Calculated properties

Within HSE06, the (100) face of tetragonal calcium palladium platinum germanide CaPdPtGe2 (space group I-4m2, #119) (6.4 Å thick film) is found to have a work function of 3.94 eV.

tetragonal Ti4Co intermetallic (space group I4/m, #87) was studied in PBEsol, where its density of states within about 0.2 eV of the Fermi level equals 1.298 states/eV per atom, its shear modulus (Hill average) equals 51.83 GPa, its Young's modulus (Hill average) equals 138.2 GPa, its elastic constant C11 equals 203.5 GPa, its elastic constant C12 equals 109.9 GPa and its elastic constant C13 equals 99.55 GPa.

tetragonal Y3PdAg2 intermetallic (space group P4/mmm, #123) was studied in HSE06, where its density of states within about 0.4 eV of the Fermi level equals 0.593 states/eV per atom.

V3Pt2 (space group Fmmm) was studied in PET-OMat-S (machine-learned potential), where its volume equals 14.2 Å³ per atom.

monoclinic LiMg3Rh4Zn4 intermetallic (space group Cm, #8) was studied in LDA, where its density of states within about 0.4 eV of the Fermi level equals 0.333 states/eV per atom.

orthorhombic Ba2SrPd intermetallic (space group Immm, #71) was studied in HSE06, where its density of states within about 0.2 eV of the Fermi level equals 0.518 states/eV per atom.

Within HSE06, Ge substituting for N (site 6 of 8) in ZnN6 (space group C2) (1 in 48) is found to have a lattice constant a of 11.13 Å, a lattice constant b of 5.835 Å, a lattice constant c of 7.460 Å, a mean distance from the doped site to its nearest neighbour of 1.717 Å and a change in volume per atom of 2.569 %.

Within r²SCAN, the (100) face of monoclinic AlAsO4 (space group P2_1, #4) (13.3 Å thick film) (remark: doubtful: a missing or small moment may come from starting with too little spin, or none) is found to have a surface energy of 2.11 J/m².

Within HSE06, cubic Nb4CoIr3Pb4 intermetallic (space group P-43m, #215) is found to have a volume of 19.8 Å³ per atom.

tetragonal strontium beryllium nitride SrBe2N2 (space group I4/mcm, #140) was studied in r2SCAN+rVV10, where its volume equals 11.7 Å³ per atom. In the lab, SrBe2N2 (I4/mcm) shows a volume of 11.93 Å³/atom (diffraction).

The (101) face of tetragonal zirconium bismuth oxide Zr2BiO2 (space group I4/mmm, #139) (7.1 Å thick film) was studied in HSE06, where its ionization potential equals 2.71 eV.

The (110) face of α-WP2 (8.7 Å thick film) was studied in PBEsol, where its work function equals 4.96 eV.

Within r²SCAN, a B_Si center in monoclinic Sr2SiCN4 (space group C2/m, #12) (site fraction 1/4) is found to have a calculated widest gap near the Fermi level of 0.994 eV and a calculated gap between filled and empty levels of 0.580 eV.

Within PBEsol+SOC, monoclinic Er2Si2O7 (space group C2/m, #12) is found to have a largest spin moment on one atom of 2.738 μB and a largest orbital moment on one atom, in size of 3.131 μB. As measured, it has an ordered moment of 6.61 μB (for Er, at 0.32 K, by neutron diffraction, on a powder).

The (110) surface of La2AuP2O (space group C2/m) (11.9 Å film) was studied in MACE-MPA-0 (machine-learned potential), where its surface energy equals 1.09 J/m².

Within GW (G0W0@PBEsol), rhombohedral SrCa2TeO6 (space group R-3, #148) is found to have a calculated widest gap near the Fermi level of 5.576 eV and a calculated gap between filled and empty levels of 5.576 eV.

The (110) face of cubic cesium potassium chromium bromide Cs2KCrBr6 (space group Fm-3m, #225) (11.8 Å thick film) was studied in PBEsol, where its electron affinity equals 4.29 eV.

Within r²SCAN, an I_Te center in tetragonal Ca4BiTe2Br (space group I4/mmm, #139) (site fraction 1/10) (remark: doubtful) is found to have a substitution energy of 0.99 eV.

A Br_Se center (next to 2 Cd and 2 Zn) in orthorhombic cadmium zinc selenide Cd2ZnSe3 (space group Imm2, #44) (site fraction 1/15) was studied in PBEsol, where its substitution energy equals 0.72 eV.

Within PET-OMat-S (machine-learned potential), cubic NbNi4Ag intermetallic (space group F-43m, #216) is found to have a Poisson's ratio (Hill average) of 0.294, a longitudinal speed of sound in a polycrystal of 5.700 km/s, a transverse speed of sound in a polycrystal of 3.079 km/s and an elastic Debye temperature of 437.8 K.

The (110) face of tetragonal Ni3CuAl2 intermetallic (space group P4/mmm, #123) (8.2 Å thick film) was studied in HSE06, where its density of states within about 0.2 eV of the Fermi level equals 0.391 states/eV per atom.

A Sb_Se center in a sheet of Ga4TeSeS2 (site fraction 1/4) was studied in AM05, where its calculated widest gap near the Fermi level equals 1.194 eV and its calculated gap between filled and empty levels equals 0.126 eV.

tetragonal Ti2Co2Cu2GaAl (space group P-4m2, #115) was studied in LDA, where its calculated band gap equals 0.00 eV.

tetragonal Ti2VAu intermetallic (space group P4/mmm, #123) was studied in r2SCAN+rVV10, where its density of states within about 0.4 eV of the Fermi level equals 1.091 states/eV per atom.